Crystal, Space group, Case, Theory, Calculated band gap [eV], experiment
BaSrZr2O6, P4/mmm, +3.6% biaxial strain in the (001) plane, B3LYP, 4.86, -
CoMnP, P-62m, "+1.5% uniaxial strain along [1-100], other dimensions held", DFT (PBEsol), 0.00, -
Li8PbO6, "R-3, #148", at 2.5 GPa, DFT (r2SCAN), 3.24, -
LiAgH2O2, "Pma2, #28", -, hybrid DFT (HSE06), 3.07, -
InGaAl2P4, "P3m1, #156", -, DFT (PBEsol), 1.07, -
SnSi3Ge4, "Pmm2, #25", -, HSEsol, 0.75, -
Mo4S7Se, "P3m1, #156", -, hybrid DFT (HSE06), 1.16, -
MoNi, P4/mmm, -, r²SCAN+rVV10, 0.00, -
o-HfO2, "Pca2_1, #29", -, BLYP, 4.27, "HfO2 (monoclinic, P21/c): band gap 5.7 eV"
Al4PAs2Sb, P3m1, on the lattice of Ga4PAs2Sb, hybrid DFT (HSE06), 1.17, -
Ca2SO, "P4/mmm, #123", cell parameters taken from Cd2SO, DFT (PBEsol), 1.95, -
Mg2Pb, Fm-3m, -1.5% uniaxial strain along [001], DFT (PBE), 0.00, -
Li2TaNbSe6, R3, -, PBEsol0, 1.44, -
HfNi2Si2, "I4/mmm, #139", uniaxial strain ∥ [001]: +1%, RPBE, 0.00, -
Si2CGe, "P-4m2, #115", "biaxial ε_∥ = +2%, (001) plane", LDA (VWN), 0.00, -
Nb2WMoSe8, Imm2, -, optB88-vdW, 0.00, -
WMo3Se8, "Pmm2, #25", shear strain of +2.4% between the [100] and [010] directions, PBEsol0, 1.89, -
TiMnSi2, "P2_1, #4", uniaxial strain ∥ [001]: +1%, DFT (PBEsol), 0.00, -
AlSb, -, -, GW (G0W0 from PBE), 1.70, band gap 1.58 eV (indirect)
Ga4Se3S, "P3m1, #156", -, HSE06@PBE, 1.63, -
CuTlSe2, "I-42d, #122", "biaxial ε_∥ = -1.5%, (110) plane", DFT (LDA), 0.00, -
wurtzite MgTe, "P6_3mc, #186", -, DFT (PBE), 2.36, "band gap 3.49 eV (β, wurtzite, direct)"
Ca2MnNiO6, "P4/mmm, #123", -, DFT (LDA), 0.00, -
TaNBr, "P3m1, #156", at 4.5 GPa, PBE+D3(BJ), 0.00, -
HgAgBrI, P3m1, on the lattice of AuAgBrI, PBE+D3(BJ), 0.00, -
HfPtSi, "F-43m, #216", -, GW (G0W0 from PBE), 1.62, -
MoCr2Si6, "C222, #21", "biaxial ε_∥ = -0.5%, (001) plane", DFT (PBE), 0.24, -
NbWGeSi3, "Amm2, #38", "ε_biax = +3.6% in the (100) plane, all other strains zero", DFT (PBE), 0.00, -
B1 NaBr, -, uniaxial strain ∥ [001]: +1%, GW (G0W0 from PBE), 6.40, unstrained NaBr (Fm-3m): band gap 7.1 eV
B1 GaN, -, -, HSEsol, 1.76, "GaN (wurtzite, P63mc): band gap 3.42 eV"
V2TaNbO8, "Pm, #6", non-spin-polarized, DFT (LDA), 0.00, -
ScAlO3, "I4/mcm, #140", -, WC, 2.72, -